Within r2SCAN, monoclinic Ge2TaO6 (space group P21/c) is found to have a mass density of 7.17 g/cm^3, a signed distance to the hull of all other phases (positive above) of 47 meV/atom and an energy of cohesion of 5.86 eV atom⁻¹.
Within r2SCAN+rVV10, CuMoS2 (space group P21/c) is found to have a mean atomic volume of 16 A^3/atom.
Within HSE06, triclinic Ca6Pt5RhF24 (space group P-1) is found to have a mass density of 5.80 g/cm^3 and a signed distance to the hull of all other phases (positive above) of 96 meV/atom.
Within r2SCAN+U, NiPtGeO5 (space group P-1) is found to have a net magnetization of 0.0 μ_B/atom.
Within r2SCAN+rVV10, monoclinic RuPtP4 (space group P21) (remark: the crystal is unstable) is found to have an exothermicity of the O2 uptake reaction of 5.77 eV per molecule.
monoclinic Y2CuHfO6 (space group P21/c) was studied in r2SCAN, where its mean atomic volume equals 12 A^3/atom.
In experiments on BiOF (P4/nmm), the volume is 14.66 Å³/atom (diffraction). Within r2SCAN, tetragonal BiOF (space group P42/m) is found to have a mean atomic volume of 18 A^3/atom.
tetragonal MnRu2Ga2Ge (space group P4mm) was studied in r2SCAN, where its G-modulus equals 58 GPa and its E-modulus equals 154 GPa.
Within r2SCAN, the (011) face of orthorhombic KFeO2 (space group Pbca) (remark: perhaps lowered by a distortion) is found to have an E_surf of 0.9 J/m2.
tetragonal NaCdAs (space group P4/nmm) (compare: structure) was studied in LDA, where its calculated Eg (LDA) equals 0.00 eV.
Within r2SCAN, trigonal Pt2IrO6 (space group P-3m1) (remark: the magnetic order is undecided) is found to have a net magnetization of 0.0 μ_B/atom.
trigonal LiMnTe2 (space group P3m1) was studied in r2SCAN, where its E_form equals -0.6 eV atom⁻¹.
triclinic ScIn3O3 (space group P1) was studied in r2SCAN, where its net magnetization equals 0.0 μ_B/atom.
Within r2SCAN, FeScGaAlN4 (space group P21) is found to have a mean atomic volume of 12 A^3/atom.
trigonal Cr2Mn (space group P-3m1) was studied in r2SCAN+rVV10, where its E_form equals 0.1 eV atom⁻¹.
MnCu4Sn (space group F-43m) was studied in r2SCAN, where its mass density equals 8.56 g/cm^3, its signed distance to the hull of all other phases (positive above) equals 5 meV/atom, its energy of cohesion equals 3.72 eV atom⁻¹ and its electronic density of states at the Fermi level N(EF) equals 0.15 per eV per atom.
Within r2SCAN+U, Fe3ScO6 (space group Pna21) is found to have an E_form of -2.2 eV atom⁻¹.
tetragonal Zr3CoZn (space group P4mm) (non-spin-polarized) was studied in r2SCAN, where its mean atomic volume equals 18 A^3/atom.
Within r2SCAN, rhombohedral Fe4Ge3 (space group R-3m) is found to have a mass density of 7.56 g/cm^3, a signed distance to the hull of all other phases (positive above) of 117 meV/atom, an energy of cohesion of 4.27 eV atom⁻¹ and an electronic density of states at the Fermi level N(EF) of 0.31 per eV per atom.
Within r2SCAN, orthorhombic MnPtCu (space group Pmmm) is found to have a largest atom-resolved magnetic moment of 4.02 μB, a spontaneous magnetization of 0.00 T, an absolute DOS spin polarization at EF of 3 % and an energy gain of the FM state over the most stable alternative spin configuration of -191.7 meV per magnetic atom.
The (211) surface of KCu2F6 (space group Ima2) was studied in r2SCAN+rVV10 (remark: perhaps lowered by a distortion), where its E_surf equals 0.6 J/m2.
Within r2SCAN, monoclinic TaMnSi2 (space group P21) (remark: the magnetic order is undecided) is found to have a net magnetization of 0.0 μ_B/atom.
The (210) face of tetragonal Tl2SeS (space group P4/mbm) was studied in r2SCAN+rVV10, where its E_surf equals 0.4 J/m2.
Within BEEF-vdW, Pd5As3 (space group Amm2) (compare: mixture) is found to have an E_f (BEEF-vdW) of -0.280 eV atom⁻¹, a σ(ΔEf) over the BEEF-vdW ensemble of 0.087 eV atom⁻¹, an ensemble spread of the energy of decomposition into competing phases of 17 meV/atom and a fraction of the ensemble in which it is lower in energy than the mixture of competing phases of 5 %.
Within r2SCAN, trigonal ScRuSn2 (space group P-3m1) (remark: the magnetic order is undecided) is found to have a largest atom-resolved magnetic moment of 0.32 μB, a spontaneous magnetization of 0.03 T, an absolute DOS spin polarization at EF of 11 % and an energy gain of the FM state over the most stable alternative spin configuration of 0.0 meV per magnetic atom.
Within r2SCAN, hexagonal Mn2SiN (space group P63/mmc) is found to have a largest atom-resolved magnetic moment of 2.92 μB, a spontaneous magnetization of 0.00 T, an absolute DOS spin polarization at EF of 0.00 % and an energy gain of the FM state over the most stable alternative spin configuration of -181 meV per magnetic atom.
Within r2SCAN, Zn2TiMoN4 (space group P63/mmc) is found to have a mean atomic volume of 11 A^3/atom.
Within r2SCAN, tetragonal Mg15Ni7Al8O15 (space group P4/mmm) is found to have a mean atomic volume of 10 A^3/atom.
Within r2SCAN+U, triclinic Mo19O49 (space group P1) is found to have a bulk elastic modulus of 30 GPa.
Within a test of r2SCAN+U's magnetic order (no splitting calculated), monoclinic ZnMoO3 (space group C2/c) (remark: not an altermagnet) is found to have an average altermagnetic spin splitting (HSE06) of 0.000 eV.
Within r2SCAN+rVV10, rhombohedral CrZn3P4 (space group R-3m) is found to have an E_form of -0.2 eV atom⁻¹.
Within r2SCAN+U, perovskite HoVO3 is found to have a G-modulus of 96 GPa and an E-modulus of 248 GPa.